Calculated properties

Within r2SCAN meta-GGA, intermetallic Y4Co3Ga16 in P4/mmm, #123 is found to have a B_0 of 97 GPa.

Measurements on LiZnAs (F-43m) find a band gap of 1.5 eV (direct) and a band gap of 1.51 eV. Within HSE06 hybrid DFT, LiZnAs (lithium zinc arsenide) in P4/nmm, #129 is found to have a calculated min. direct gap of 1.70 eV and a bandgap calculated with spin–orbit coupling (SOC) of 1.36 eV.

Pt3Sb4Se2 in P31m was studied in r²SCAN+rVV10, where its density ρ equals 10.13 g/cc, its formation energy ΔE_cp relative to the most competing phases equals 126 meV atom⁻¹, its cohesive energy E_c equals 4.26 eV per atom and its DOS(E_F) equals 0.33 per eV per atom.

Within PBE0, CuAl7W12O48 (copper aluminum tungsten oxide) in P1, #1 (remark: the magnetic order is undecided) is found to have a maximum local magnetic moment of 1.22 Bohr magnetons and a J_s of 0.02 T.

Within r2SCAN meta-GGA, BaLaCuS3 in Pnma is found to have a density ρ of 5.07 g/cc, a formation energy ΔE_cp relative to the most competing phases of -49 meV atom⁻¹ and a cohesive energy E_c of 5.12 eV per atom.

Ba2IrO6 (barium iridium oxide) in Fm-3m, #225 was studied in r2SCAN meta-GGA, where its formation energy from the elements equals -1.75 eV per atom.

Within r²SCAN+rVV10, Ta2Te3 (tantalum telluride) in C2/m, #12 is found to have a formation energy from the elements of -0.42 eV per atom.

Experiment gives PrCuO2 (R-3m) a volume of 17.34 Å³/atom (diffraction). PrCuO2 (praseodymium copper oxide) in R-3m, #166 was studied in HSE06 hybrid DFT, where its volume equals 17.7 Å^3/atom.

Within r²SCAN+rVV10, BaHfSe3 (barium hafnium selenide) in P-1, #2 is found to have a volume of 28.3 Å^3/atom.

the (0 1 2) intermetallic MgAu2In2 surface in Pmmn, #59 was studied in r2SCAN meta-GGA, where its surface energy σ equals 0.76 J m-2.

Within HSE06 hybrid DFT, Lu6WO12 (lutetium tungsten oxide) in R-3, #148 is found to have a total magnetic moment per atom of 0.00 μ_B/atom.

Within r²SCAN+U+rVV10, the (0001) ilmenite-type MnGeO3 surface in R-3, #148 is found to have an EA (semi-local DFT) of 1.88 eV and a semilocal IP of 4.44 eV.

MnSc7W12O48 (manganese scandium tungsten oxide) in P1, #1 was studied in PBE0, where its formation energy from the elements equals -2.60 eV per atom.

B1 MgTe was studied in derived from HSE06, and from the study of doping limits (r²SCAN, against HSE06's band edges), where its energy difference between the n-type and p-type doping limits equals 2.05 eV.

Within r2SCAN meta-GGA, LuTiGe in P4/nmm is found to have a formation energy from the elements of -0.79 eV per atom.

Within r2SCAN meta-GGA, intermetallic Ca3CePt4 in I4/mmm, #139 is found to have a formation energy from the elements of -1.01 eV per atom.